| Formula | Symmetry | Functional | Remark | Cell volume per atom [A^3/atom] | experimental value |
|---|---|---|---|---|---|
| orthorhombic Y3GeTe2 | Immm | PET-OMat-S (machine-learned potential) | - | 28 | - |
| triclinic Cd3ZnS3Te | P1 | DFT-HSE06 | - | 26 | - |
| cubic TiTaMoCo | F-43m | EAM (force field) | - | 16 | - |
| LiInF3 | P-1 | DFT-PBEsol | - | 16 | - |
| Cu2SnTe2S | Cc | DFT-PBEsol | - | 25 | - |
| cubic V | Fd-3m | MEAM (force field) | - | 14 | V (Im-3m): volume 13.86 Å³/atom (diffraction) |
| monoclinic MnNiSe4 | C2/m | rev-vdW-DF2 | - | 19 | - |
| orthorhombic CsRbAu2O2 | Immm | B3LYP | - | 28 | - |
| monoclinic Rh5NiIn6 | P2/m | DFT-PBEsol | - | 16 | - |
| HfAuAl | P63/mmc | DFT-r2SCAN | - | 18 | - |
| spinel Mg2SiO4 | - | DFT-r2SCAN | - | 9 | volume 9.36 Å³/atom (diffraction) |
| hexagonal Fe3S4 | P6_3/m | DFT-PBEsol | - | 15 | Fe3S4 (R-3m): volume 17.13 Å³/atom (diffraction) |
| rhombohedral Ti2CoAl | R3m | DFT-r2SCAN | doubtful | 15 | - |
| tetragonal Ti2Al3 | P4/m | DFT-PBEsol | - | 16 | - |
| monoclinic Cu7Al3 | C2/m | SevenNet-l3i5 (machine-learned potential) | - | 13 | - |
| monoclinic Co2Pt | C2/m | PET-OMat-S (machine-learned potential) | - | 13 | - |
| orthorhombic LaPtGe2 | Cmcm | PET-MAD-S 1.6 (machine-learned potential) | - | 21 | - |
| Y2Pd5Si2 | P4/mmm | r²SCAN+SOC | - | 17 | - |
| monoclinic GeAsSe | C2/m | PET-OMAD-S+D3(BJ) (machine-learned potential) | - | 22 | GeAsSe (Pnna): volume 24.94 Å³/atom (diffraction) |
| orthorhombic Sc4SnSe3 | Cmmm | DFT-r2SCAN | - | 22 | - |
| tetragonal HfTiPt9In | I4/mmm | PET-OMAD-S (machine-learned potential) | - | 15 | - |
| trigonal BaTa2O6 | P-31m | DFT-PBEsol | - | 15 | - |
| monoclinic Fe6AlGa2B6 | C2/m | DFT-PBEsol | - | 9 | - |
| tetragonal Mo4BSi | P4/mcc | DFT-r2SCAN | - | 13 | - |
| monoclinic Cd5ZnO6 | C2/m | SevenNet-0 (machine-learned potential) | - | 13 | - |
| Ru4RhNi | P3m1 | PET-OMat-S (machine-learned potential) | - | 13 | - |
| ZrPd2Al5 | I4/mmm | MACE-MPA-0 (machine-learned potential) | - | 16 | - |
| o-HfO2 | Pca2_1 | DFT-r2SCAN | - | 11 | HfO2 (P21/c): volume 11.53 Å³/atom (diffraction) |
| cubic Mg7CdSi4 | P-43m | DFT-r2SCAN | - | 21 | - |
| wurtz-stannite Ag2HgGeS4 | Pmn21 | DFT-HSE06 | - | 23 | - |
| trigonal TaSiGe | P3_112 | DFT-r2SCAN | - | 15 | - |
| K2CdSnS4 | I-4 | DFT-PBEsol | - | 28 | - |